Simulation summary

According to HSE06 hybrid DFT, La₆AlInC₂ (space group Fm3̄m, No. 225) has a computed bandgap energy of 0.00 eV.
According to HISS, ilmenite-type ZnSnO3 (space group R-3) (+1.2% uniaxial strain along [0001]) has a computed bandgap energy of 4.68 eV. Experimentally, unstrained ZnSnO3 (R-3) has an optical gap of 3.7 eV (at an unstated temperature, by optical absorption).